| Crystal | Symmetry | System | Functional | Remark | Result | measured |
|---|---|---|---|---|---|---|
| eta-AuSn4 | Ccce | (001) surface, 9.8 Å film | DFT (PBE) | doubtful | density of states within about 0.2 eV of the Fermi level 0.469 states/eV per atom | - |
| GaAl2P3 | P3m1 | tin at the gallium position (Sn_Ga), 1 in 4 | rev-vdW-DF2 | - | theoretical widest gap near the Fermi level 1.399 eV; theoretical gap between filled and empty levels 0.000 eV | - |
| Si2GeC | P-4m2 | neutral Si-on-Ge antisite, 32-atom cell | optB88-vdW | - | density of states within about 0.4 eV of the Fermi level 0.181 states/eV per atom | - |
| In4GaP5 | R3m | - | DFT (PBEsol) | - | lowest optical phonon at the zone centre (negative if imaginary) 39.43 cm⁻¹ | - |
| naquite (iron monosilicide) | - | cobalt at the iron position (Co_Fe), 25% Co | DFT (r2SCAN) | doubtful: the moment doesn't fit the electron count, so bands are partly filled on this k-mesh | net spin moment of the cell 3.153 μB; largest spin moment on one atom 1.129 μB | - |
| GST124 | R3m | two-dimensional (2D) nanosheet, 2 layers | hybrid DFT (HSE06) | doubtful: the gap is so narrow that the bands may be crossed or inverted | theoretical band gap 0.1 eV | - |
| zirconium nitride chloride | R-3m | two-dimensional (2D) nanosheet, 2 layers | hybrid DFT (HSE06) | - | electron affinity 4.5 eV | - |
| LiZn3 | P63/mmc | - | DFT (r2SCAN) | - | volume 14 Å³/atom | - |
| NbMo3C2N2 | P3m1 | boron at the carbon position (B_C) (next to 6 Mo), 1 in 8 | r2SCAN+rVV10 | - | density of states within about 0.4 eV of the Fermi level 0.291 states/eV per atom | - |
| B20 cobalt monosilicide | - | (001) face, 11.0 Å film | PW91 | - | work function 4.5 eV | CoSi (P213): work function = 4.87 eV (polycrystal) |
| tetragonal strontium magnesium tungstate | - | (100) face, 11.1 Å film | DFT (LDA) | - | ionization energy 5.3 eV | - |
| lead fluoride | Fm-3m | (111) face, 3.4 Å film | DFT (r2SCAN) | - | electron affinity 3.0 eV | - |
| β-silicon carbide | - | (110) face, 4.7 Å film, hydrogen-capped | HSE06@PBE | - | ionization energy 5.9 eV | - |
| potassium hexafluororhodate(IV) | - | film with its surfaces parallel to the (10-10) planes, about 10 Å thick, with Na for the outermost K | DFT (r2SCAN) | doubtful: the run may have ended in a false, metastable or unconverged electronic or spin state | work function 6.5 eV | - |
| PtZn2 | Fm-3m | Au substituting for Pt, 1 in 8 | DFT (r2SCAN) | - | density of states within about 0.4 eV of the Fermi level 0.310 states/eV per atom | - |
| TaNb2N3 | P-6m2 | V substituting for Nb, under +1.5% of biaxial strain in the (0001) plane, 1 in 8 | DFT (PBEsol) | - | density of states within about 0.4 eV of the Fermi level 0.163 states/eV per atom | - |
| Mn3Co3AsSb2 | P-62m | - | MACE-MPA-0 (machine-learned potential) | - | shear modulus (Hill average) 43.96 GPa; Young's modulus (Hill average) 116.5 GPa; elastic constant C11 168.9 GPa; elastic constant C12 85.36 GPa; elastic constant C13 81.03 GPa; elastic constant C33 165.3 GPa | - |
| Al2PAs | P-4m2 | (100) face, 9.9 Å film | PBE+D3 | - | ionization energy 5.4 eV | - |
| TiVSi4 | Amm2 | (010) surface, 3.5 Å film | BLYP | doubtful: it includes the strain energy of another functional's geometry | surface energy 1.4 J/m2 | - |
| B19 MoIr | - | (001) face, 14.4 Å film | vdW-DF-cx | - | work function 4.8 eV | - |
| Mg5S4Te | I-4m2 | (100) face, 4.1 Å film | r2SCAN+rVV10 | doubtful: it includes the strain energy of another functional's geometry | surface energy 0.6 J/m2 | - |
| MgCd | Pmma | (110) face, 6.9 Å film | DFT (PBEsol) | - | work function 3.9 eV | - |
| Ga2SeS | P6_3mc | two-dimensional (2D) nanosheet, 4 layers | PBE+D3(BJ) | doubtful | electron affinity 3.7 eV | - |
| HfSn3Se8 | P2/m | sulfur at the selenium position (S_Se) (site 3 of 4), 1 in 16 | PBE+D3(BJ) | - | lattice constant a 6.032 Å; lattice constant b 3.792 Å; lattice constant c 13.24 Å; mean distance from the doped site to its 3 nearest neighbours 2.610 Å; change in volume per atom -0.695 % | - |
| delta′-dititanium nitride | - | (001) face, 11.0 Å film | DFT (PBEsol) | - | mean distance to the nearest neighbour 2.040 Å; distance between the film's outermost nuclei 9.024 Å; shortest distance between two atoms 2.005 Å | - |
| Li2NbBiO6 | R-3 | - | DFT (PBE) | - | elastic constant C13 83.97 GPa; elastic constant C33 191.0 GPa; elastic constant C44 86.12 GPa; Poisson's ratio (Hill average) 0.241; longitudinal speed of sound in a polycrystal 6.069 km/s; transverse speed of sound in a polycrystal 3.545 km/s | - |
| SbBr3 | C2/m | - | optB88-vdW | - | volume 34 Å³/atom | SbBr3 (P212121): volume = 34.39 Å³/atom (diffraction) |
| Au2ZnSiO4 | P-3m1 | N substituting for O (3-fold site), 6.25% N | DFT (LDA) | doubtful | density of states within about 0.4 eV of the Fermi level 0.374 states/eV per atom | - |
| Ga2AlAsSb2 | Imm2 | (010) face, 8.5 Å film | WC | - | ionization energy 4.6 eV | - |
| TaWS4 | Pmma | two-dimensional (2D) nanosheet, 1 layer | PBE+D3(BJ) | - | formation energy -1.0 eV/atom | - |
| Ti3VSi4 | Pmmm | - | DFT (r2SCAN) | doubtful: it includes the strain energy of another functional's geometry | formation energy -0.5 eV/atom | - |
| InGa6As2Sb5 | R3m | Se substituting for Sb (site 2 of 5), 5% Se | vdW-DF-cx | - | density of states within about 0.4 eV of the Fermi level 0.078 states/eV per atom | - |